DFT results

Al at the Ge position (Al_Ge) in Ge2As2Te5 [P-3m1, no. 164] (1 in 8) was studied in optB88-vdW, where its theoretical largest energy gap near the Fermi level equals 0.283 eV and its theoretical energy separation between the highest filled and lowest empty states equals 0.000 eV.

Sn2KCl5 [I4/mcm, no. 140] was studied in HSE06, where its theoretical largest energy gap near the Fermi level equals 3.817 eV and its theoretical energy separation between the highest filled and lowest empty states equals 3.817 eV.

P at the Se position (P_Se) (6-fold site) in Bi2Ba2O2Se3 [C2/m, no. 12] (1 in 9) was studied in PBEsol, where its theoretical largest energy gap near the Fermi level equals 1.109 eV and its theoretical energy separation between the highest filled and lowest empty states equals 0.000 eV.

When undoped NaSb3F10 (P63) is measured, the optical gap is 5.0 eV (at an unstated temperature). Within PBE, a neutral F vacancy defect (Vac_F) (site 2 of 4) in NaSb3F10 [P6_3, no. 173] (28-atom cell) is found to have a theoretical largest energy gap near the Fermi level of 2.456 eV and a theoretical energy separation between the highest filled and lowest empty states of 1.060 eV.